Simulation summary

| Crystal | Space group | System | experiment | Theory | Remark | Result |
|---|---|---|---|---|---|---|
| MgYPdAu | F4̄3m | (110) surface, 9.6 Å film | - | HSE06 | - | calculated electronic band gap 0.00 eV |
| ScTeSe | Cmcm | (010) surface, 21.7 Å film | - | SOGGA | - | calculated electronic band gap 0.00 eV |
| InGa5As3Sb3 | Pmm2 | neutral Sb vacancy (site 3 of 3), 24-atom cell, from the pure elements | - | BLYP | doubtful: it includes the strain energy of another functional's geometry | E_form 1.43 eV |
| La₂Mn₃RhP₄ | P4̄m2 | Cu_Mn (site 3 of 3), 1 in 9 | - | optB88-vdW | doubtful: the result may owe much to the strain of another method's geometry | electron spin polarization in an energy window around EF -9.04 %; largest atomic spin magnetic moment 1.974 μ_B |
| Nb2V3Fe | P63/mmc | (10-10) surface, 12.9 Å film | - | r2SCAN+rVV10 | - | electronic DOS in a window of about ±0.2 eV centered on the Fermi energy 1.186 states/eV per atom |
| Ca₃WN₃ | P6₃/m | (0001) surface, 12.5 Å film | - | PET-MAD-S 1.6 (machine-learned potential) | - | surface energy γ 0.81 J/m2 |
| SnPtS₄ | P2/m | - | - | r2SCAN+D3(BJ) | - | theoretical density 5.877 g/cc; average nearest-neighbor distance 2.422 Å; mean nearest-neighbour (NN) distance of tin for a coordination number of 6 2.555 Å; mean nearest-neighbour (NN) distance of platinum for a coordination number of 6 2.399 Å |
| Rb₂Cu₂ZrS₄ | C2/m | (010) surface, 3.8 Å film | - | LDA | - | ionization energy 4.16 eV |
| WAu₄ | I4/m | - | - | PBEsol | doubtful: two programs disagree under PBEsol | refractive index n (λ = 589 nm) 3.779; refractive index n (λ = 193 nm) 1.387; absorption index k at 193 nm 2.102 |
| LaIrZn | - | (11-20) film, about 11 Å thick | - | HSE03 | - | calculated electronic band gap 0.00 eV |
| W₂V₂S₅Se₃ | P3m1 | Vac_V⁰ (next to 6 S), 36-atom cell | - | HSE06+D3(BJ) | - | electronic DOS in a window of about ±0.4 eV centered on the Fermi energy 0.090 states/eV per atom; largest atomic spin magnetic moment 1.112 μ_B |
| HgZn₄S₅ | I4̄ | Znᵢ⁰, 40-atom cell, from the pure elements | - | r2SCAN+D4 | - | E_form 2.45 eV |
| Na₃InP₂O₈ | C2/m | Se_O (site 3 of 3), 1 in 24 | - | LDA | doubtful: it includes the strain energy of another functional's geometry | substitution energy 4.48 eV |
| Sc₃Pd₂NiSn₃ | P6̄2m | Sn_Pd⁰, 27-atom cell | - | r2SCAN+SOC | - | electronic DOS in a window of about ±0.4 eV centered on the Fermi energy 0.446 states/eV per atom |
| Mg₃Ni₂PdGa₃ | P6̄ | - | - | LDA | doubtful: it includes the strain energy of another functional's geometry | E_f -0.40 eV/atom |
| Sc₄FeTe | C2/c | - | - | SevenNet-l3i5 (machine-learned potential) | - | E_f -0.55 eV/atom |
| Zn₃AsBr₂I | Pm | I_Br⁰ (2-fold site), 28-atom cell | - | HSE06 | - | calculated largest Eg near the Fermi energy 2.378 eV; calculated energy of the lowest unoccupied state relative to the highest occupied state 2.378 eV |
| Cs6Cd6SCl11Br6 | C2/m | - | - | optB86b-vdW | - | largest atomic spin magnetic moment 0.482 μ_B |
| Ga₇AlN₆P₂ | P3m1 | - | - | HISS | - | electronic DOS in a window of about ±0.4 eV centered on the Fermi energy 0.020 states/eV per atom |
| NiCu3Ag3Zn | Amm2 | - | - | LDA | - | electronic DOS in a window of about ±0.4 eV centered on the Fermi energy 0.373 states/eV per atom |
| Ti₃AlC | Cmcm | N_C, 1 in 6 | - | r2SCAN+D3(BJ)-ATM | - | electronic DOS in a window of about ±0.4 eV centered on the Fermi energy 0.615 states/eV per atom |
| Ba2CuZn3Sn4 | P-4m2 | neutral Zn vacancy (4-fold site), 30-atom cell, from the pure elements | - | SevenNet-0 (machine-learned potential) | - | E_form 0.43 eV |
| MnSbS2Br | C2/m | - | a = 12.669, b = 3.851, c = 9.585 Å (diffraction, on the paper's own axes) | r2SCAN | - | lattice parameter a 12.72 Å; b 3.847 Å; lattice constant c 9.634 Å; angle β between the conventional lattice vectors a and c 91.63 ° |
| Hf₆NbC₄N₃ | Cm | V_Hf⁰ (site 5 of 6), 42-atom cell, from the pure elements | - | SG4 | doubtful: it includes the strain energy of another functional's geometry | E_form 6.42 eV |